According to vdW-DF3-opt2, orthorhombic Ba$_{2}$In$_{2}$Se$_{5}$ in Pbca has an a-axis lattice constant of 12.257 angstrom, a b lattice parameter of 13.632 angstrom and a length of lattice vector c of 13.154 angstrom. Measurements on it find a = 12.225, b = 13.657, c = 13.182 Å (diffraction, on the paper's own axes).
At the revPBE level, B2 NiGa in Pm-3m shows an a-axis lattice constant of 2.937 angstrom. Measurements on it find a = 2.87 Å (B2).